Simulation summary

## tetragonal Ga2MoO6 (space group P4_2/mnm, no. 136)
r2SCAN+rVV10 results
K_0: 226 GPa

## RhPt5 (space group C2/m), no spin
r2SCAN meta-GGA results
K_0: 274 GPa

## monoclinic SrLaO2(O2) (space group Cm, no. 8)
r2SCAN meta-GGA results
K_0: 67 GPa

## monoclinic Na2CuF4 (space group P2_1/c, no. 14)
r2SCAN+U results
K_0: 56 GPa
measured: bulk modulus = 46.1 GPa (neutron powder diffraction to 5 GPa)